compound, symmetry, system, functional, result, experimental value
Sc4In3N7, I4/mmm, external pressure of 12 GPa, r2SCAN meta-GGA, calculated minimum direct band gap 0.930 eV, -
β-TeO2, Pbca, -, DD-r2SCANH, calculated minimum direct band gap 4.087 eV, optical gap 3.7 eV (optical absorption)
Ga2SnSi3O11, P1, -, rev-vdW-DF2, calculated minimum direct band gap 2.476 eV, -
CuHgAlTe3, Cm, -, HSE06 hybrid DFT, calculated minimum direct band gap 1.070 eV, -
CS2, P4_2/mnm, -, HISS, calculated minimum direct band gap 4.430 eV, -
LiTaO3, R-3c, -, r2SCAN+SOC, calculated minimum direct band gap 3.706 eV, LiTaO3 (R3c): smallest direct gap 4.9 eV (298 K)
LiZn2GaS4, I-42m, -2.4% biaxial strain in the (100) plane, B1WC, calculated minimum direct band gap 3.588 eV, -
Li6PO5I, F-43m, (001) plane strained biaxially by +3%, QSGW, calculated minimum direct band gap 8.916 eV, -
NaAlSe2, I-42d, +0.8% [110] uniaxial strain, DD-PBE0, calculated minimum direct band gap 4.232 eV, -
γ-SeO2, -, +1.8% [001]/[100] shear strain, HSE06+D3(BJ), calculated minimum direct band gap 5.262 eV, -
NaLi3Au4Br8, R-3m, (0001) plane strained biaxially by +1.2%, HSE06 hybrid DFT, calculated minimum direct band gap 4.057 eV; strain energy 0.380 meV atom⁻¹; mean in-plane stress (negative in compression) 0.222 GPa, -
Cu2Ga4S6IBr, P1, external pressure of 4.5 GPa, HSE06 hybrid DFT, calculated minimum direct band gap 2.390 eV, -
MgScAlTe4, I-4, "+1% uniaxial deformation along [110], cell otherwise fixed", r2SCANh, calculated minimum direct band gap 2.553 eV, -
4H-Ge, P63/mmc, +3% shear strain between [0001] and [11-20], PBEsol0, calculated minimum direct band gap 0.985 eV, -
Ga5H9, I4mm, -, TASK, calculated minimum direct band gap 3.576 eV, -
C14H12Br4, P-1, external pressure of 1 GPa, PBEsol0, calculated minimum direct band gap 4.277 eV, -